Calculated properties

With hybrid DFT (HSE06), we obtain for CsKHfO3 (space group I4mm, no. 107) a theoretical E_gap of 3.91 eV.
Calculations on SrAu (space group Cmcm, no. 63) with DFT (r2SCAN) yield a ρ_calc of 8.02 g/cm³, a signed distance to the hull of all other phases (positive above) of -33 meV atom⁻¹, an atomization energy per atom of 3.43 eV atom⁻¹ and a density of states at the Fermi level of 0.62 per eV per atom.
With DFT (PBEsol), we obtain for IrPt2Be2Zn (space group P4/mmm, no. 123) a theoretical E_gap of 0.00 eV.
Calculations on NaGa2AlF6 (space group Fm-3m, no. 225) with DFT (r2SCAN) yield a ρ_calc of 3.79 g/cm³, a signed distance to the hull of all other phases (positive above) of 179 meV atom⁻¹ and an atomization energy per atom of 4.33 eV atom⁻¹.
Calculations on tetragonal Zr2Cu with r²SCAN, from the Fermi surface yield a direction-averaged plasma frequency of 3.82 eV.
Calculations on CaY3Pd4 (space group Im-3m, no. 229) (wavelength: 633, thickness: 10) with PBEsol, for the best-conducting or the mean polarisation (remark: above a zero of ε1 at 2.85 eV that is too damped to count) yield a lowest plasmon energy (best-conducting or mean polarization) of 10.79 eV.
With DFT (r2SCAN), we obtain for LaMo2Ru2Si2 (space group Cmmm, no. 65) a ΔHf of -0.43 eV atom⁻¹.
With DFT (r2SCAN), we obtain for In3AsSe3 (space group Amm2, no. 38) (gap: HSE06, wavelength: 589, thickness: 500) a theoretical Kane energy parameter of the lowest vertical band-to-band transition of 0.55 eV.
With r²SCAN+D4, we obtain for LuHS (space group P63/mmc) a ρ_calc of 8.26 g/cm³ and a signed distance to the hull of all other phases (positive above) of 31 meV atom⁻¹.
Calculations on CsK2Au3Bi2 (space group R-3m, no. 166) with r²SCAN+rVV10 yield a ΔHf of -0.44 eV atom⁻¹.
With r²SCAN with independent particles and HSE06's gap, at long wavelengths, we obtain for Ba3CaMoO7 (space group P21, no. 4) an independent-particle birefringence Δn in the long-wavelength limit of 0.021 and an independent-particle refractive index in the long-wavelength limit of 2.07.
Calculations on LaBi3S6 (space group P21/m, no. 11) with hybrid DFT (HSE06) yield a theoretical E_gap of 1.91 eV.
Calculations on TlSnI3 (space group Cmcm, no. 63) with hybrid DFT (HSE06) yield a theoretical minimum direct band gap of 2.21 eV.
Calculations on CaMgPd (space group P4/nmm, no. 129) (wavelength: 800, thickness: 10) with DFT (PBEsol) yield a color coordinate b* of 16, a chroma C* of 16, a solar absorptance of a flat surface of 29 %, a light transmittance τv of a layer of thickness 10 nm under daylight illumination of 46 %, a width of the hyperbolic energy window of 0.00 eV and a reflectance contrast between polarisations at 800 nm of 5 points.
Calculations on PdGeS (space group P213, no. 198) with r²SCAN, of the electrons alone, at long wavelengths yield an optical index n of 5.064 and a birefringence δ of 0.000.
Calculations on β-PdH with anisotropic Eliashberg theory in PBEsol yield an anisotropic Eliashberg Tc of 37.9 K. Measurements on PdH (Fm-3m) find a superconducting temperature of 9 K (approximate, H/Pd about 1).
With DFT (r2SCAN), we obtain for AlIrO4 (space group Cmmm, no. 65) an attenuation length at a wavelength of 30.4 nm from time-dependent DFT of 13.7 nm, an attenuation length at a wavelength of 58.4 nm from time-dependent DFT of 5.7 nm, a reflectivity at 30.4 nm (TDDFT) of 1.78 % and a reflectivity at 58.4 nm (TDDFT) of 16.2 %.
Calculations on beta-BeO with DFT (r2SCAN) yield a theoretical minimum direct band gap of 8.12 eV. In experiments on BeO (P63mc), the band gap is 10.4 eV.
With DFT (r2SCAN), we obtain for CsLuMo2O8 (space group P-3m1, no. 164) (remark: without LO-TO splitting) a highest Γ-point phonon frequency of 975 cm^-1.
Calculations on Y4SiAs2Br (space group I4/mmm, no. 139) with linear response in PBEsol yield a λep of 0.20.
With r²SCAN+rVV10, we obtain for ScOF (space group Pmmn, no. 59) a theoretical E_gap of 5.10 eV.
Calculations on K2IrC2 (space group P-3m1, no. 164) with r²SCAN+rVV10 yield a net magnetic moment μ of 0.00 μB per atom.
Calculations on NaLiTe (space group Pnma, no. 62) with r²SCAN+rVV10 yield an atomic volume of 24.1 Å³/atom. As measured, NaLiTe (Pnma) has a volume of 25.07 Å³/atom (diffraction).
Calculations on IrPS (space group Pmn21, no. 31) with DFT (r2SCAN) yield a ΔHf of -0.85 eV atom⁻¹.